Calculations on KInTe₂ (space group #140) with DFT-PBEsol yield a volume per atom of 33.2 Å³ per atom. When it is measured, the volume is 33.53 Å³/atom (diffraction).
Calculations on SrAg₂Si₂ (space group #69) with MACE-MPA-0 (machine-learned potential) yield a volume per atom of 20.8 Å³ per atom. In experiments on SrAg2Si2 (I4/mmm), the volume is 20.11 Å³/atom (diffraction).
Calculations on Pd₅Ag₂ (space group #15) with PET-OMat-S (machine-learned potential) yield a volume per atom of 16.0 Å³ per atom.
With SevenNet-l3i5+D3(BJ) (machine-learned potential), we obtain for AlMg₂SbO₆ (space group #146) a volume per atom of 10.1 Å³ per atom.
Calculations on CaZnTa₂N₂O₄ (space group #121) with DFT-r2SCAN yield a volume per atom of 11.8 Å³ per atom.
With MS0, we obtain for Rb₃TaS₂Se₂ (space group #42) a volume per atom of 35.5 Å³ per atom.
Calculations on RuPd2Pt6 (space group Immm) with DFT-PBEsol (remark: doubtful: the cells may be in different spin or electronic states, so their differences needn't come from the stated change) yield a volume per atom of 14.7 Å³ per atom.
Calculations on Sc₃PdNi₂ (space group #123) with r²SCAN+rVV10 yield a volume per atom of 16.2 Å³ per atom.